First-principles data

DFT (r2SCAN) gives rhombohedral Ca-Lu-Mg-Ni compound CaLuMg2Ni8 in R3m, rhombohedral (remark: the magnetic order is undecided) a net moment of 0.17 μB/atom.
DFT (r2SCAN) predicts that Ca9Mn7Tc16O48 in R3 has a volume of 11.4 Å³/atom.
DFT-PBE predicts that tetragonal chromium(III) vanadate in I41md, tetragonal has a density of 4.67 g/cm³, an energy above competing phases of 57 meV/atom, a cohesive energy of 5.81 eV/atom and a states at Fermi level of 0.20 per eV per atom.
r2SCAN+rVV10 predicts that monoclinic Pr3OsI3 (praseodymium osmium iodide) in P21/m, monoclinic has a density of 6.64 g/cm³ and an energy above competing phases of -8 meV/atom.
DFT (r2SCAN) gives tetragonal BaOs2Ge2 (barium osmium germanide) in I4/mmm, tetragonal an energy of formation of -0.21 eV/atom.
r2SCAN+U+rVV10 predicts that Sr2MnFeO4 in I-42m has a net moment of 0.00 μB/atom.
r2SCAN+rVV10 gives rhombohedral nickelous bromide in R-3m, rhombohedral a volume of 23.3 Å³/atom. Experiment gives it a volume of 24.21 Å³/atom (diffraction).
DFT (r2SCAN) predicts that orthorhombic V-Pd compound VPd2 in Immm, orthorhombic has an energy of formation of -0.31 eV/atom.
DFT (r2SCAN) gives hexagonal K-Hg-Bi compound KHgBi in P63/mmc, hexagonal a volume of 37.1 Å³/atom.
G0W0 with the Bethe-Salpeter equation (from r2SCAN) gives rhombohedral barium hydride nitride in R-3m, rhombohedral an energy of the lowest direct exciton by G0W0 and the Bethe-Salpeter equation of 1.91 eV and a calculated binding energy of the exciton that the optical gap counts of 0.43 eV.
DFT (r2SCAN) predicts that orthorhombic KTcOF3 in Cmcm, orthorhombic has a net moment of 0.00 μB/atom.
r2SCAN+U+rVV10 gives orthorhombic Fe5O3Cl9 in Amm2, orthorhombic a volume of 19.9 Å³/atom.
DFT (r2SCAN) gives monoclinic K3NaMgTeO6 in C2, monoclinic a volume of 13.6 Å³/atom.
DFT-PBE gives monoclinic Sr-Pt-In compound Sr2Pt2In in C2/c, monoclinic a density of 8.77 g/cm³, an energy above competing phases of -27 meV/atom, a cohesive energy of 4.14 eV/atom and a states at Fermi level of 0.40 per eV per atom.
r2SCAN+rVV10 gives orthorhombic lithium borofluoride in Cmcm, orthorhombic an energy of formation of -3.21 eV/atom. Experimentally, LiBF4 (P3121) has a formation enthalpy of -1838.4 kJ/mol (298 K).
r2SCAN+U gives monoclinic Sr2NiRhO6 (strontium nickel rhodium oxide) in P21/c, monoclinic a largest atomic moment of 1.66 μB, a magnetisation of 0.00 T and a lead of parallel spins over the best other order of -13 meV per magnetic atom.
r2SCAN+U predicts that cubic CeCr3Re4O12 (cerium chromium rhenium oxide) in Im-3, cubic has a volume of 11.2 Å³/atom.
DFT (r2SCAN) predicts that monoclinic Cs2Cu4ClF11 in P21, monoclinic has an energy of formation of -2.02 eV/atom.
hybrid DFT (HSE06) predicts that dolomite-type MgSn(BO3)2 has a calculated band gap of 5.84 eV.
r2SCAN linear response, mean field gives O3-cobalt(IV) oxide a mean-field Néel temperature by linear response of 147 K.
DFT (r2SCAN) gives URhPdGaGe in P4/nmm a volume of 18.1 Å³/atom.
hybrid DFT (HSE06) predicts that triclinic barium calcium carbonate in P-1, triclinic has a calculated least direct gap of 6.82 eV.
DFT (r2SCAN) predicts that monoclinic Rb2PH2 in Cm, monoclinic has a calculated least direct gap of 1.67 eV.
DFT (r2SCAN) gives orthorhombic Ge3VO8 in Cmmm, orthorhombic a density of 5.82 g/cm³ and a cohesive energy of 5.27 eV/atom.
DFT (r2SCAN) predicts that monoclinic Sr2La2MoO8 (strontium lanthanum molybdenum oxide) in C2/m, monoclinic has a volume of 15.5 Å³/atom.
DFT (r2SCAN) predicts that rhombohedral Mg2CdB2 (magnesium cadmium boride) in R-3m, rhombohedral has a density of 4.31 g/cm³, a cohesive energy of 3.50 eV/atom and a states at Fermi level of 0.24 per eV per atom.
hybrid DFT (HSE06) gives Gd2O3 in Ia-3 an energy of formation of -3.56 eV/atom. Measurements on it find a formation enthalpy of -434 kcal/mol, or -3.764 eV/atom (298 K).
DFT (r2SCAN) gives monoclinic Rb2HfZr3O9 (rubidium hafnium zirconium oxide) in P21/m, monoclinic a volume of 15.4 Å³/atom.
HSEsol gives K2NiF4-type Cs2CdCl4 in I4/mmm an energy of formation of -1.81 eV/atom. Measurements on it find a formation enthalpy of -1326 kJ/mol, or -1.963 eV/atom (powder, 298.1 K, solution calorimetry).
r2SCAN+rVV10 gives Tl4ICl3 in Pm a net moment of 0.00 μB/atom.
DFT (r2SCAN) gives Ru2TiGe in Fm-3m a calculated least direct gap of 0.39 eV.
r2SCAN+rVV10 predicts that rhombohedral sodium lanthanum disulfide in R3m, rhombohedral has a calculated band gap of 2.87 eV.